First-principles data

EAM (force field) gives MoPt2Ag in P4/mmm a mean atomic volume of 15.7 Å^3/atom.
DFT-HSE06 gives PbPo in Fm-3m a mean atomic volume of 36.7 Å^3/atom. Experiment gives it a volume of 35.77 Å³/atom (diffraction).
MACE-MPA-0 (machine-learned potential) predicts that CoSn in P63/mmc has a mean atomic volume of 17.2 Å^3/atom.
DFT-HSE06 gives Li2In4Bi2Se3S in C2 a mean atomic volume of 29.3 Å^3/atom.
DFT-HSE06 gives NaSe in P63/mmc a mean atomic volume of 25.7 Å^3/atom.
mBEEF predicts that LaAl2Sn2 in Fmmm has a mean atomic volume of 24.7 Å^3/atom.
mBEEF gives Ta4Ni3PtSi4 in P-43m a mean atomic volume of 15.2 Å^3/atom.
SevenNet-l3i5 (machine-learned potential) gives Tl2RuCl2Br4 in C2/m a mean atomic volume of 30.8 Å^3/atom.